Calculated properties

Calculations on ordered Ge₀.₅Sn₀.₅O₂ (space group Pmn2₁, #31) with DFT (LDA) yield a mean electron mass of 0.17 m_e.
Calculations on Na3ScF2Cl4 (space group I4/mmm) (on the lattice of Na3ScF2Br4) with DFT-PBE (remark: doubtful) yield a mean electron mass of 4.89 m_e.
Calculations on rhombohedral perovskite KNbO₃ with DFT-PBEsol yield a mean electron mass of 0.65 m_e.
Calculations on Hf₂Si₂SO₇ (space group Cm, #8) with DFT-PBE (remark: doubtful) yield a mean electron mass of 1.73 m_e.
With DFT-PBEsol, we obtain for zinc blende GaAs (space group F-43m, #216) ([110]–[001] shear strain: +1.5%) a mean electron mass of 0.03 m_e. In experiments on unstrained GaAs (zinc blende, F-43m), the electron mass is 0.067 m_e (0 K).
With DFT-PBEsol, we obtain for InScZnO₄ (space group R3m, #160) (under uniaxial strain of -2% in the [11-20] direction) a mean electron mass of 0.26 m_e.
With DFT-r2SCAN, we obtain for Mg₂CdWSe₆ (space group Imm2, #44) a mean electron mass of 0.33 m_e.
Calculations on ordered CuIn₀.₅Ga₀.₅O₂ (space group P-3m1, #164) with DFT-r2SCAN yield a mean electron mass of 0.48 m_e.
With DFT-PBE, we obtain for ordered SrHf₀.₅Ti₀.₅O₃ (space group Amm2, #38) (-3% equibiaxial strain in (001)) (remark: doubtful) a mean electron mass of 2.53 m_e.
With PBE+D4, we obtain for bütschliite K₂CaC₂O₆ (+3% equibiaxial strain in (0001)) a mean electron mass of 0.95 m_e.
Calculations on corundum-type Ga₂O₃ (under uniaxial strain of +2.4% in the [11-20] direction) with DFT-PBEsol yield a mean electron mass of 0.22 m_e. Measurements on Ga2O3 (alpha (corundum, rhombohedral), R-3c) find an electron mass of 0.297 m_e (film, in the basal plane, infrared ellipsometry).
With DFT (LDA), we obtain for ordered W₀.₅Mo₀.₅Se₂ (space group P-6m2, #187) (+2% equibiaxial strain in (0001)) (remark: doubtful) a mean electron mass of 0.54 m_e.
Calculations on HfSn₂SiO₈ (space group Pmmm, #47) (+1% equibiaxial strain in (001)) with DFT-PBE yield a mean electron mass of 0.27 m_e.
Calculations on ordered W₀.₅Mo₀.₅S₁.₇₅Se₀.₂₅ (space group P3m1, #156) (+1% equibiaxial strain in (0001)) with GFN1-xTB (tight binding) (remark: doubtful: it relaxed to a cell whose proportions differ from the given one's by over 8%) yield a mean electron mass of 0.82 m_e.
With PBE+D3, we obtain for GeSi₂N₄ (space group P2₁/m, #11) (-0.8% equibiaxial strain in (001)) (remark: doubtful) a mean electron mass of 0.52 m_e.
With DFT-PBEsol, we obtain for Zn2GeHfO6 (space group R3) a mean electron mass of 0.31 m_e.
Calculations on ordered In₀.₅Al₀.₅Sb (space group P-4m2, #115) (under uniaxial strain of +1% in the [100] direction) with PBE+D3(BJ) yield a mean electron mass of 0.04 m_e.
Calculations on B₂NP (space group Cm, #8) (-1.5% equibiaxial strain in (001)) with GFN1-xTB (tight binding) (remark: doubtful) yield a mean electron mass of 1.75 m_e.
Calculations on Li8SnO6 (space group R-3) with DFT-PBEsol yield a mean electron mass of 0.61 m_e.
Calculations on In₃GaAl₂N₆ (space group Cm, #8) (under biaxial strain of +2.4% in the (001) plane, other dimensions fixed) with DFT-PBEsol yield a mean electron mass of 0.11 m_e.
Calculations on β-B₂HfO₅ with DFT-PBE yield a mean electron mass of 2.07 m_e.
With WC, we obtain for ordered Ga₀.₂₅Al₀.₇₅P₀.₂₅As₀.₇₅ (space group Cm, #8) (under uniaxial strain of +0.8% in the [010] direction) (remark: doubtful) a mean electron mass of 0.37 m_e.
Calculations on Hf2SnPtS8 (space group P2/m) (-2.4% uniaxial strain along [100]) with revPBE yield a mean electron mass of 0.46 m_e.
With DFT-PBE, we obtain for ordered In₀.₅Al₁.₅BN₃ (space group P3m1, #156) a mean electron mass of 0.49 m_e.